According to DFT (r2SCAN), Sr4Zn2As2BiSb (space group Cm) has a mean electron mass of 0.55 electron masses.
According to DFT (r2SCAN), monoclinic LaNbO4 has a calculated smallest direct gap of 4.399 eV. Measurements on LaNbO4 (C2/c) find a band gap of 4.35 eV (monoclinic fergusonite, powder, UV-vis diffuse reflectance).
According to AM05, Te substituting for Cl (site 3 of 4) in SrCl4 (space group P-1) (1 in 24) (remark: doubtful: it includes the strain energy of another functional's geometry) has a substitution energy of 0.6 eV.
According to DFT (r2SCAN), a neutral Y vacancy in Y2Sc4Ge3O2 (space group I4/mmm) (33-atom cell) has a density of states within about 0.4 eV of the Fermi level of 0.382 states/eV per atom.
According to hybrid DFT (HSE06), a neutral sulfur-site vacancy (VS) (site 4 of 4) in CaGe3S4 (space group Pm) (32-atom host supercell) has a calculated widest gap near the Fermi level of 0.892 eV and a calculated gap between filled and empty levels of 0.892 eV.
According to hybrid DFT (HSE06), KHfTe2 (space group R3m) has a calculated band gap of 0.0 eV.
At the hybrid DFT (HSE06) level, Cd5S4Se(100) surface (space group I-4) (film 4.6 angstroms in thickness) shows an electron affinity of 4.1 eV.
At the DFT (r2SCAN) level, Sc2Zr2N3(001) surface (space group C2/m) (film 5.4 angstroms in thickness) shows a calculated band gap of 0.0 eV.